Calculated properties

We ran hybrid DFT (HSE06) on HfPdCuIn (space group F-43m) and found that its electronic DOS in a window of about ±0.2 eV centered on the Fermi energy is 0.283 states/eV per atom, its average electron speed at the Fermi level is 6.233 10⁵ m/s, its Hill-averaged shear modulus GH is 46.84 GPa, its modulus of elasticity (Hill average) is 126.6 GPa, its elastic stiffness constant C11 is 168.4 GPa and its elastic stiffness constant C12 is 127.9 GPa.
We ran hybrid DFT (HSE06) on Ga₃BN₂P₂ (space group P4̄m2, tetragonal) (in the Al₃BN₂P₂ lattice) and found that its calculated smallest direct gap is 1.237 eV.
When W₂TaAl₃ (space group Cmmm, orthorhombic) is calculated with hybrid DFT (HSE06), the electronic DOS in a window of about ±0.2 eV centered on the Fermi energy is 0.427 states/eV per atom, the Hill-averaged shear modulus GH is 84.71 GPa, the modulus of elasticity (Hill average) is 222.0 GPa, the Poisson's ratio νH in the Hill approximation is 0.310, the longitudinal sound velocity vl (polycrystalline) is 5.252 km s⁻¹ and the transverse elastic wave velocity in the polycrystal is 2.753 km s⁻¹.
We ran WC on ZnCdSSe (space group Pmm2) (remark: doubtful: it includes the strain energy of another functional's geometry) and found that its heat of formation is -0.6 eV per atom.
We ran hybrid DFT (HSE06) on LaPdMnGe₂ (space group I4̄m2, tetragonal) and found that its elastic stiffness constant C13 is 67.93 GPa, its elastic stiffness constant C33 is 150.4 GPa, its elastic stiffness constant C44 is 66.59 GPa, its largest on-site spin moment is 4.299 μB, its Poisson's ratio νH in the Hill approximation is 0.255 and its longitudinal sound velocity vl (polycrystalline) is 4.795 km s⁻¹.
When ScAgSi (space group P6̄m2, hexagonal) is calculated with hybrid DFT (HSE06), the Debye characteristic temperature from elastic data is 410.2 K.
When Al2PAs (space group Pmc21) (at 2 GPa) is calculated with DFT (r2SCAN), the minimum optical phonon frequency ω_min at the Γ point (imaginary modes negative) is 77.67 1/cm, the direction-averaged lattice contribution to the thermal conductivity at 300 K is 50.80 W/(m K) and the average lattice thermal conductivity of the isotopically pure crystal at 300 K is 50.80 W/(m K).
When alpha-SnS (-0.75% uniaxial strain parallel to [010]) is calculated with PET-MAD-S 1.6 (machine-learned potential), the V/N is 25 Å^3/atom. When unstrained SnS (Pnma) is measured, the volume is 24.19 Å³/atom (diffraction).